First-principles data

Task: estimate the DFT-HSE06 result for HOSm in P4/nmm (remark: 4f levels left out).
Answer: calculated minimum direct energy gap 3.50 eV

Task: estimate the r2SCAN+U result for La5Mo4O16 in P1.
Answer: shear modulus of elasticity 59 GPa and Young's modulus E 155 GPa

Task: estimate the DFT-r2SCAN result for the (001) surface of NaLiS in P4/nmm.
Answer: specific surface energy 0.3 J m⁻²

Task: estimate the DFT-r2SCAN result for Co3Ga4Mn in I4/mmm.
Answer: volume per atom 12 Å3/atom

Q: What does DFT-r2SCAN give for a D019 Co3W(10-11) slab in P63/mmc?
A: The work function is 4.7 eV.

Q: What does DFT-r2SCAN give for RbScO2 in P63/mmc?
A: The magnetic moment per atom is 0.0 μB per atom.

Q: What does DFT-r2SCAN give for SiTiY in P4/nmm?
A: The volume per atom is 21 Å3/atom.

Task: estimate the DFT-HSE06 result for Li3Ni4O8Sb in I4/mmm.
Answer: magnetic moment per atom 0.0 μB per atom

Task: estimate the DFT-r2SCAN result for NaSrBr3 in R-3.
Answer: shear modulus of elasticity 7 GPa and Young's modulus E 19 GPa

In experiments on RuSi (P213), the band gap is 0.31 eV (activated resistivity).
Q: What does QSGW give for FeSi-type RuSi in P213?
A: The calculated bandgap energy is 0.4 eV.

Q: What does r2SCAN+rVV10 give for CdZnTeSe in R3m?
A: The calculated bandgap energy is 1.2 eV.

Task: estimate the PBEsol+DMFT at 600 K with a fixed double counting result for NbCrAl in Amm2.
Answer: magnetic-ion character at the poorer band edge in DMFT, set to 0 if gapless or if a wide band determines the gap 0.00 % and mean long-time local moment on chromium in dynamical mean-field theory 0.58 μB